Simulation summary

According to vdW-DF-cx, CaH12O6Br2 (P321, no. 150) (uniaxial strain ε = -1% along [0001]) has a hole mass (harmonic mean over directions) of 1.226 m_e.
At the PBEsol+D3(BJ) level, KInSe2 (I-42d, no. 122) (-1% (001) biaxial strain) shows a hole mass (harmonic mean over directions) of 0.663 m_e.
According to DFT-HSE06, a two-dimensional crystal of Al3In2GaSe6Te3 (remark: doubtful) has an electron affinity of 4.60 eV.
At the GW (G0W0 from LDA) level, rock-salt KCl (Fm-3m) shows a calculated smallest direct gap of 7.995 eV. In experiments on KCl (Fm-3m), the band gap is 8.5 eV (rock-salt, approximate).
At the HSE06@PBE level, W2MoO9 (P-3m1, no. 164) ((11-20) plane strained biaxially by +2.4%, remaining dimensions unchanged) shows a calculated band gap of 1.97 eV.
At the DFT (LDA) level, SnGeS2 (Cm, no. 8) (-0.75% (001) biaxial strain) shows an energy relative to the unstrained cell of 0.686 meV/atom and a mean in-plane stress, positive in tension of -0.619 GPa.
At the PBE+D3(BJ) level, WMoSe4 (P-6m2, no. 187) shows a volume of 19.8 Å³/atom.
According to PET-OMat-S (machine-learned potential), Ga3AlAs4 (R3m) (+4.5% uniaxial strain along [1-100]) has an energy relative to the unstrained cell of 14.69 meV/atom and a uniaxial stress, positive in tension of 4.386 GPa.
At the DFT (LDA) level, TiSSe (P3m1, no. 156) shows a volume of 19.0 Å³/atom.
At the DFT-PBE level, Pb2SSe (Imma, no. 74) (remark: doubtful: it includes the strain energy of another functional's geometry) shows a formation energy of -0.53 eV/atom.
According to PET-OMat-S+D3(BJ) (machine-learned potential), LaAlS3 (I-4m2, no. 119) (using the LaAlSe3 cell parameters) has an elastic constant C44 of 12.97 GPa, a Poisson's ratio (Hill average) of 0.230, a longitudinal speed of sound in a polycrystal of 4.727 km/s, a transverse speed of sound in a polycrystal of 2.800 km/s and an elastic Debye temperature of 300.0 K.
According to DFT (LDA), Hf4Nb (P-3m1, no. 164) (pressurized to 1 GPa) has a change in volume of -0.775 %.
At the GFN1-xTB (tight binding) level, lonsdaleite (C) (P63/mmc, no. 194) shows an elastic constant C44 of 444.9 GPa, a Poisson's ratio (Hill average) of 0.133, a Vickers hardness (empirical estimate) of 77.52 GPa, a longitudinal speed of sound in a polycrystal of 18.43 km/s, a transverse speed of sound in a polycrystal of 11.98 km/s and an elastic Debye temperature of 2206 K. Experimentally, C (cubic, Fd-3m) has a longitudinal speed of sound of 18.2 km/s. Experimentally, C (diamond, Fd-3m) has a Poisson's ratio of 0.07 (298 K), a Vickers hardness of 10000 kgf/mm², a transverse speed of sound of 12.8 km/s and a Debye temperature of 1860 K (approximate).
At the PET-OMat-S (machine-learned potential) level, HfWN2 (P-6m2, no. 187) shows a shear modulus (Hill average) of 190.1 GPa, a Young's modulus (Hill average) of 472.7 GPa, an elastic constant C11 of 561.0 GPa, an elastic constant C12 of 146.6 GPa, an elastic constant C13 of 185.5 GPa and an elastic constant C33 of 608.5 GPa.
At the HSE06@PBE level, YGe2NbO8 (I-4, no. 82) (uniaxial strain ε = +2% along [100]) shows a calculated smallest direct gap of 4.926 eV.
According to rev-vdW-DF2, Pb2CGe (P-6m2, no. 187) has a formation energy of 1.53 eV/atom.
According to DFT-PBEsol, MoAl2 (I4/mmm) (remark: without LO-TO splitting) has a highest zone-center phonon of 317 cm-1.
According to Stillinger-Weber (force field), Hg4Te3Se (P-43m, no. 215) (uniaxial strain ε = -0.8% along [110]) has a volume of 32.2 Å³/atom.
According to DFT-PBEsol, CdZn3Se4 (P-43m, no. 215) (+1.6% (001) biaxial strain) has an electron effective mass of 0.08 m_e.
At the DFT-PBEsol level, Sc4AlN5 (R-3m, no. 166) (uniaxial strain ε = +1.2% along [0001]) shows a volume of 10.7 Å³/atom.
According to PET-OMAD-S (machine-learned potential), HfSi3C2Ge2 (Amm2, no. 38) (pressurized to 10 GPa) (remark: doubtful: it relaxed to a cell whose proportions differ from the given one's by over 8%) has a volume of 15.0 Å³/atom.
At the GFN1-xTB (tight binding) level, body-centered cubic W (-0.5% (110) biaxial strain) shows a volume of 17.0 Å³/atom. When unstrained W (Im-3m) is measured, the volume is 15.85 Å³/atom (diffraction).
According to optB88-vdW, cubic PbZrO3 (Pm-3m) has a volume of 14.8 Å³/atom. Measurements on PbZrO3 (Pbam) find a volume of 14.27 Å³/atom (100 K, diffraction).
According to PET-MAD-S 1.6 (machine-learned potential), TaWCN (R3m, no. 160) (uniaxial strain ε = +1.5% along [0001]) has a volume of 10.8 Å³/atom.